Calculated properties

Calculations on tetragonal NiZnF₄ (space group I4̄, No. 82) with HSE06 yield a largest local magnetic moment (spin contribution) of 1.763 μB. With TM, we obtain for trigonal CaMgVI₆ (space group P312, No. 149) a largest local magnetic moment (spin contribution) of 2.590 μB. Calculations on ilmenite NiTiO₃ (space group R3̄, No. 148) with PBEsol (remark: not the ground state) yield a largest local magnetic moment (spin contribution) of 1.506 μB. In experiments on it, the ordered moment is 2.25 μB (for Ni). Calculations on defect chalcopyrite MnGa₂S₄ (+3% biaxial strain in the (001) plane) with r2SCAN yield a largest local magnetic moment (spin contribution) of 4.398 μB, an energy relative to the unstrained structure of 5.796 meV/atom and a mean biaxial stress (tension positive) of 1.370 GPa. Calculations on Mn6SSe2Te3 (space group Pm) with HISS (remark: not the ground state) yield a largest local magnetic moment (spin contribution) of 4.674 μB. Calculations on cubic Sr₂TiRuO₆ (space group Fm3̄m, No. 225) with HSE06 yield a largest local magnetic moment (spin contribution) of 1.301 μB. With PBEsol0, we obtain for trigonal Ca₂MnO₃ (space group P3̄m1, No. 164) a largest local magnetic moment (spin contribution) of 4.465 μB. Calculations on monoclinic Sr₂MnZnO₂S₂ (space group Cm, No. 8) with HLE17 yield a largest local magnetic moment (spin contribution) of 4.433 μB.